Simulation summary

r2SCAN predicts that neutral Sc on the Lu site (Sc$_{\mathrm{Lu}}$) in YLuSc$_{2}$O$_{6}$ [R3] (40 atoms per supercell) has a computed largest eigenvalue gap in the neighborhood of the Fermi level of 4.904 eV and a computed energy gap between occupied and unoccupied states of 4.904 eV.
r2SCAN0 predicts that a neutral Se vacancy (site 1 of 3) in Cd3ZnSSe3 [Pm] (32-atom cell) has a computed largest eigenvalue gap in the neighborhood of the Fermi level of 2.961 eV and a computed energy gap between occupied and unoccupied states of 2.961 eV.
r2SCAN0 predicts that scheelite-type SrMoO4 [I41/a] has a computed largest eigenvalue gap in the neighborhood of the Fermi level of 6.262 eV and a computed energy gap between occupied and unoccupied states of 6.262 eV.
r2SCAN predicts that a neutral vacancy on the Cu sublattice (V$_{\mathrm{Cu}}$) in CuIn$_{2}$Se$_{3}$Cl [P1] (35 atoms per supercell) has a computed largest eigenvalue gap in the neighborhood of the Fermi level of 1.191 eV and a computed energy gap between occupied and unoccupied states of 0.000 eV.
GW (G0W0@r2SCAN) gives a neutral B vacancy in GaAlBN3 [Cc] (36-atom cell) (remark: doubtful: the cell, or its vacuum, may be too small for this result) a computed largest eigenvalue gap in the neighborhood of the Fermi level of 1.930 eV and a computed energy gap between occupied and unoccupied states of 1.214 eV.
Measurements on Cd7Se2Te5 (alloy, F-43m) find a band gap of 1.39 eV (film, 295 K, band-edge). r2SCAN predicts that a neutral H interstitial (H$_{\mathrm{i}}$) in Cd$_{7}$Se$_{2}$Te$_{5}$ [R3m] (42 atoms per supercell) (remark: doubtful: the moment doesn't fit the electron count, so bands are partly filled on this k-mesh) has a computed largest eigenvalue gap in the neighborhood of the Fermi level of 0.471 eV and a computed energy gap between occupied and unoccupied states of 0.000 eV.
r2SCAN gives NaBiHf2O6 [C2/m] a computed largest eigenvalue gap in the neighborhood of the Fermi level of 3.612 eV and a computed energy gap between occupied and unoccupied states of 3.612 eV.
As measured, undoped InGaO3 (β-Ga2O3 type, C2/m) has a band gap of 3.3 eV (approximate). PBEsol+D3(BJ) gives a Se dopant on an O site (Se$_{\mathrm{O}}$) (4-fold site) in hexagonal InGaO$_{3}$ [P6$_{3}$/mmc] (substitution level 1/18) a computed largest eigenvalue gap in the neighborhood of the Fermi level of 0.833 eV and a computed energy gap between occupied and unoccupied states of 0.833 eV.
r2SCAN gives a neutral vacancy on the P sublattice (V$_{\mathrm{P}}$) (next to 3 Al and 1 In) in InAl$_{5}$P$_{2}$Sb$_{4}$ [P1] (36 atoms per supercell) a computed largest eigenvalue gap in the neighborhood of the Fermi level of 0.350 eV and a computed energy gap between occupied and unoccupied states of 0.000 eV.
optB86b-vdW predicts that CdHgZn$_{4}$S$_{6}$ [P3m1] has a computed largest eigenvalue gap in the neighborhood of the Fermi level of 0.850 eV and a computed energy gap between occupied and unoccupied states of 0.850 eV.
r2SCAN0 gives an Ir dopant on a Co site (Ir$_{\mathrm{Co}}$) in Be$_{4}$CoAl [F$\bar{4}$3m] (substitution level 1/8) a computed largest eigenvalue gap in the neighborhood of the Fermi level of 1.581 eV and a computed energy gap between occupied and unoccupied states of 1.581 eV.
sX-LDA gives a P dopant on an O site (P$_{\mathrm{O}}$) (site 2 of 4) in CaTe$_{3}$O$_{8}$ [C2/c] (substitution level 1/16) a computed largest eigenvalue gap in the neighborhood of the Fermi level of 1.327 eV, a computed energy gap between occupied and unoccupied states of 1.327 eV, a net spin magnetic moment per cell of 1 Bohr magnetons and a maximum local spin moment of 0.379 Bohr magnetons.
PBE0 gives germanium (remark: doubtful: the k-points may have missed a band edge, or a crossing of bands) a computed largest eigenvalue gap in the neighborhood of the Fermi level of 1.654 eV and a computed energy gap between occupied and unoccupied states of 1.654 eV.
Experimentally, undoped ZnV2O6 (C2/m) has a band gap of 2.09 eV (powder, diffuse reflectance). PBEsol0 predicts that Mg substituting for V in ZnV2O6 [C2] (1 in 8) (remark: doubtful) has a computed largest eigenvalue gap in the neighborhood of the Fermi level of 2.092 eV and a computed energy gap between occupied and unoccupied states of 2.092 eV.
Measurements on Sb2S3 (Pnma) find a band gap of 1.7 eV (orthorhombic stibnite, single crystal, optical absorption). LDA gives stibnite Sb2S3 [Pnma] a computed largest eigenvalue gap in the neighborhood of the Fermi level of 1.194 eV and a computed energy gap between occupied and unoccupied states of 1.194 eV.
As measured, BaCuSeF (P4/nmm) has a band gap of 3.0 eV (298 K, bulk sample, undoped). mBJ predicts that BaCuSeF [P4/nmm] has a computed largest eigenvalue gap in the neighborhood of the Fermi level of 2.114 eV and a computed energy gap between occupied and unoccupied states of 2.114 eV.
PBEsol+D3(BJ) predicts that neutral As on the P site (As$_{\mathrm{P}}$) (site 5 of 6) in Ga$_{2}$Al$_{2}$P$_{3}$As [P1] (32 atoms per supercell) has a computed largest eigenvalue gap in the neighborhood of the Fermi level of 1.244 eV and a computed energy gap between occupied and unoccupied states of 1.244 eV.
HSE06+D3(BJ) gives CdSnZn2O4 [Pm] (remark: doubtful: a label or description may not fit the structure that was computed) a computed largest eigenvalue gap in the neighborhood of the Fermi level of 1.277 eV and a computed energy gap between occupied and unoccupied states of 1.277 eV.
Measurements on MgCr2O4 (Fd-3m) find an optical gap of 1.95 eV (nanostructure, diffuse reflectance). HSE12s gives a neutral O vacancy (next to 4 Cr) in MgCr2O4 [Cmcm] (42-atom cell) (remark: not the ground state) a computed largest eigenvalue gap in the neighborhood of the Fermi level of 1.853 eV, a computed energy gap between occupied and unoccupied states of 1.853 eV, a net spin magnetic moment per cell of 36 Bohr magnetons and a maximum local spin moment of 2.909 Bohr magnetons.
HISS gives a Br dopant on a Se site (Br$_{\mathrm{Se}}$) in a sheet of SnZnSSe (11.1% Br doping) a computed largest eigenvalue gap in the neighborhood of the Fermi level of 1.806 eV and a maximum local spin moment of 0.091 Bohr magnetons.
r2SCAN+D3(BJ)-ATM gives AlSCl [P2$_{1}$/m] a computed largest eigenvalue gap in the neighborhood of the Fermi level of 4.393 eV and a computed energy gap between occupied and unoccupied states of 4.393 eV.
DD-r2SCANH gives Mg4Sn3Ge3O16 [P3m1] a computed largest eigenvalue gap in the neighborhood of the Fermi level of 5.697 eV and a computed energy gap between occupied and unoccupied states of 5.697 eV.
HSE06 gives a Ge dopant on a N site (Ge$_{\mathrm{N}}$) (site 4 of 6) in SrMoN$_{3}$ [P1] (substitution level 1/18) a computed largest eigenvalue gap in the neighborhood of the Fermi level of 0.896 eV, a computed energy gap between occupied and unoccupied states of 0.896 eV, a net spin magnetic moment per cell of 1 Bohr magnetons and a maximum local spin moment of 0.327 Bohr magnetons.
HSE06 gives a Cu_Zn center (site 2 of 2) in rhombohedral Zn₂HgBeS₄ [R3m] (site fraction 1/8) a computed largest eigenvalue gap in the neighborhood of the Fermi level of 1.833 eV and a computed energy gap between occupied and unoccupied states of 0.000 eV.
r2SCAN+D3(BJ) predicts that MgZnSi$_{2}$P$_{4}$ [I$\bar{4}$] has a computed largest eigenvalue gap in the neighborhood of the Fermi level of 1.555 eV and a computed energy gap between occupied and unoccupied states of 1.555 eV.
DD-RSH-CAM gives a neutral Ca vacancy in Ca2VO3 [C2/m] (48-atom cell) (remark: doubtful) a computed largest eigenvalue gap in the neighborhood of the Fermi level of 1.321 eV.
PBEsol gives a neutral Li interstitial in LiInP2O7 [P21] (44-atom cell) a computed largest eigenvalue gap in the neighborhood of the Fermi level of 3.152 eV and a computed energy gap between occupied and unoccupied states of 0.176 eV.
HSE03 predicts that a Sb dopant on a Ge site (Sb$_{\mathrm{Ge}}$) (5-fold site) in Na$_{2}$Cu$_{3}$Ge$_{4}$O$_{12}$ [P$\bar{1}$] (substitution level 1/8) (remark: not the ground state; doubtful: the cells may differ in a second way, such as a distortion that only some of them made, so their differences needn't come from the stated change) has a computed largest eigenvalue gap in the neighborhood of the Fermi level of 0.979 eV and a computed energy gap between occupied and unoccupied states of 0.351 eV.
evGW0@PBEsol gives a neutral Pb-on-Ge antisite in PbGe2Br6 [R-3m] (36-atom cell) (remark: doubtful: the cells may differ in a second way, such as a distortion that only some of them made, so their differences needn't come from the stated change) a computed largest eigenvalue gap in the neighborhood of the Fermi level of 3.255 eV and a computed energy gap between occupied and unoccupied states of 3.255 eV.
HISS gives a neutral vacancy on the N sublattice (V$_{\mathrm{N}}$) (3-fold site) in NaHCN$_{2}$ [Pbcm] (40 atoms per supercell) a computed largest eigenvalue gap in the neighborhood of the Fermi level of 3.404 eV, a computed energy gap between occupied and unoccupied states of 3.404 eV, a net spin magnetic moment per cell of 1 Bohr magnetons and a maximum local spin moment of 0.206 Bohr magnetons.
Experiment gives ZnS0.2Se0.8 (P63mc) a band gap of 2.84 eV (nanostructure, UV-vis absorption edge). HSE06 predicts that Te substituting for Se in Zn5SSe4 [I-4] (1 in 16) has a computed largest eigenvalue gap in the neighborhood of the Fermi level of 2.513 eV and a computed energy gap between occupied and unoccupied states of 2.513 eV.
HSE06 predicts that Rb2MgMnF6 [Fm-3m] has a computed largest eigenvalue gap in the neighborhood of the Fermi level of 5.897 eV, a computed energy gap between occupied and unoccupied states of 5.897 eV and a maximum local spin moment of 4.476 Bohr magnetons.